## Ti4PbSb (space group P-6m2)
RPA@r2SCAN results
ΔH_f: -0.26 eV/atom

## Cd2GeS4 (space group I-42m)
MACE-MPA-0 (machine-learned potential) results
Hill-averaged shear modulus G_H: 12.12 GPa
Young's modulus (Voigt–Reuss–Hill average): 32.04 GPa
second-order elastic constant C11: 43.02 GPa
second-order elastic constant C12: 21.83 GPa
second-order elastic constant C13: 26.29 GPa
second-order elastic constant C33: 35.49 GPa

## Ca3PClBr2 (space group P4/mmm)
DFT-PBEsol results
Debye characteristic temperature from elastic data: 325.7 K

## zircon-type ytterbium orthovanadate
mBJ results
CBM effective mass: 1.64 m_e

## Lu6O3N2 (space group C2/m)
DFT-PBEsol results
lowest ω_opt(Γ) (< 0 if imaginary): 110.3 cm^-1

## ordered Sn0.5Ge0.5S0.5Se1.5 (space group P2_1/m), +1.5% biaxial strain in the (100) plane
optPBE-vdW results
remark: doubtful: the gap is so narrow that the bands may be crossed or inverted
calculated band gap: 0.14 eV

## carbon diselenide (space group Cmce)
DFT-HSE06 results
calculated band gap: 2.57 eV

## cadmium oxide (space group P6_3/mmc)
DFT-r2SCAN results
N(E) within ~0.2 eV of E_F: 0.152 states/eV per atom
average v_F: 1.899 10⁵ m/s

## Hg4Mg2SeTe5 (space group Cm)
mBJ results
calculated direct band gap: 0.730 eV

## Y3Co7Pt2 (space group R-3m)
DFT-r2SCAN results
ΔH_f: -0.32 eV/atom

## Ca2ScAgTe4 (space group P2/m)
DFT-r2SCAN results
ΔH_f: -1.35 eV/atom

## PtCu5 (space group Cmmm), at 5 GPa
SevenNet-l3i5 (machine-learned potential) results
bulk modulus K: 207 GPa

## Na3Ba3Sb2Bi (space group P-62m)
DFT-PBEsol results
density ρ: 4.967 g/cc
average nearest-neighbor distance: 3.360 Å
unit-cell edge length a: 8.459 Å
unit-cell edge length c: 5.036 Å
Ba-site bond length averaged over the 15 nearest neighbours: 3.929 Å

## ZrTi2PdSi4 (space group Pm)
AM05 results
N(E) within ~0.2 eV of E_F: 0.463 states/eV per atom

## Ta8In (space group I4/mmm)
MS-B86bl results
calculated band gap: 0.00 eV

## AuBe5-type UNi5, +3% biaxial strain in the (111) plane
DFT-PBEsol results
remark: without LO-TO splitting
top zone-centre optical mode: 398 cm^-1

## Al2In4SbPAs4 (space group Cm)
PBEsol+D3(BJ) results
remark: doubtful: it includes the strain energy of another functional's geometry
ΔH_f: -0.17 eV/atom

## C14H4S12 (space group P-1), -1.2% biaxial strain in the (010) plane
HSE06+D3(BJ) results
calculated band gap: 1.90 eV

## Ta3O8 (space group Pmma), -0.75% uniaxial strain along [010]
DFT-r2SCAN results
longest O–neighbour distance in the first coordination sphere: 2.123 Å
strain averaged over the two transverse directions: 0.099 %

## La4OsRhFe2Si8 (space group Cm)
DFT-PBEsol results
calculated band gap: 0.00 eV

## thortveitite-type indium disilicate
DFT-r2SCAN results
V/N: 12.0 Å³/atom
measured: volume = 11.89 Å³/atom (300 K, diffraction)

## Pb2Sn2MgS5 (space group R3m), at 2 GPa
DFT-r2SCAN results
volume strain ε_V: -3.028 %

## Sn4H8N2S2 (space group C2/c)
r2SCAN+rVV10 results
m_h* (harmonic average over directions): 2.450 m_e
Hill-averaged shear modulus G_H: 6.28 GPa
Young's modulus (Voigt–Reuss–Hill average): 15.72 GPa
Poisson's ratio from the Hill-averaged bulk and shear moduli: 0.251

## SnZnSSe (space group R3m)
PET-MAD-S 1.6 (machine-learned potential) results
remark: without LO-TO splitting
top zone-centre optical mode: 298 cm^-1

## UCoGa5 (space group P4/mmm), +3% uniaxial strain along [001], other dimensions held
MS-B86bl results
N(E) within ~0.2 eV of E_F: 0.742 states/eV per atom

## Hg6TeSe5 (space group P1)
DFT-PBEsol results
density ρ: 9.142 g/cc
average nearest-neighbor distance: 2.554 Å
unit-cell edge length a: 4.333 Å
b: 7.427 Å
unit-cell edge length c: 10.62 Å
Hg-site bond length averaged over the 4 nearest neighbours: 2.805 Å

## PbZnTe2 (space group R3m)
optB88-vdW results
CBM effective mass: 0.19 m_e

## TaNi4 (space group R-3m)
DFT-r2SCAN results
bulk modulus K: 192 GPa

## In2BiSb (space group P-4m2)
DFT-r2SCAN results
unit-cell edge length a: 4.713 Å
unit-cell edge length c: 6.645 Å
density ρ: 6.304 g/cc
average nearest-neighbor distance: 2.871 Å

## RePd5 (space group Cmmm), -2.4% biaxial strain in the (001) plane
optPBE-vdW results
V/N: 14.9 Å³/atom

## Li2HAsS4 (space group P1), on the lattice of Li2HPS4
DFT (LDA) results
CBM effective mass: 0.93 m_e

## LuAl2GaN4 (space group Cmmm)
SevenNet-l3i5 (machine-learned potential) results
remark: without LO-TO splitting
top zone-centre optical mode: 764 cm^-1